Calculated properties

HgHo (Pm-3m, #221) by DFT (r2SCAN) => cell volume per atom 24.8 Å3/atom [experiment: volume 24.23 Å³/atom (diffraction)]
BrF (Pnma, #62) by r2SCAN+rVV10 => cell volume per atom 21.8 Å3/atom